[evGW0@r2SCAN] ZnSnSSe (P3m1, #156), (0001) biaxial strain, ε_∥ = +3%, ε_⊥ = 0: calculated smallest direct gap = 1.600 eV
[rVV10] C6H8N10O10 (P-1, #2) (remark: doubtful: the cell isn't fully relaxed): volume = 10.0 Å³ per atom; vs experiment: volume 10.11 Å³/atom (173 K, diffraction)
[PBEsol] Mg3Cd2Zn3O8 (Cm), at 12 GPa (remark: doubtful): hole mass (harmonic mean over directions) = 0.842 m_e
[HSE06+D3(BJ)] C6H4ClN3 (Fdd2, #43): calculated band gap = 4.30 eV
[SCAN] SnGeS3, sheet: electron affinity = 3.64 eV
[r2SCAN] CuRhF6 (Cm, #8): magnetic moment = 0.25 μB per atom
[MACE-MPA-0 (machine-learned potential)] InB4NP4 (R3m, #160): lowest optical phonon at the zone centre (negative if imaginary) = 37.76 cm⁻¹
[PBEsol] SrKSiO3F (P-6m2, #187) (remark: doubtful): hole mass (harmonic mean over directions) = 1.519 m_e
[TPSS] SnIn4C2Te (P-6m2, #187): density of states within about 0.2 eV of the Fermi level = 0.335 states/eV per atom
[r2SCAN] NiHf8Ge3 (P422, #89), [100], [001] shear strain component = +1.5%: density of states within about 0.4 eV of the Fermi level = 0.744 states/eV per atom, energy relative to the unstrained cell = 1.046 meV/atom, shear stress = 1.220 GPa
[HSE06+D3(BJ)] C4H3BrN2 (P2_1/c, #14), 4 GPa: calculated band gap = 4.17 eV
[PBEsol] Al4Ga2AsSb5 (P3m1, #156): volume = 28.0 Å³ per atom
[PBEsol] Ta2MoRu8Ni (P3m1): volume = 14.3 Å³ per atom
[r2SCAN] Sc3MgO (Cmmm, #65): density of states within about 0.2 eV of the Fermi level = 0.570 states/eV per atom, energy relative to the Pm-3m structure = 18.63 meV/atom
[PBEsol] Ti4CN (Cmmm, #65): formation energy = -1.11 eV per atom
[HSE06] TiNaPO5 (C2/c, #15): density = 3.356 g/cm³, mean distance to the nearest neighbour = 1.698 Å, lattice constant a = 6.654 Å, lattice constant b = 8.498 Å, lattice constant c = 7.025 Å, β of the conventional cell = 115.0 °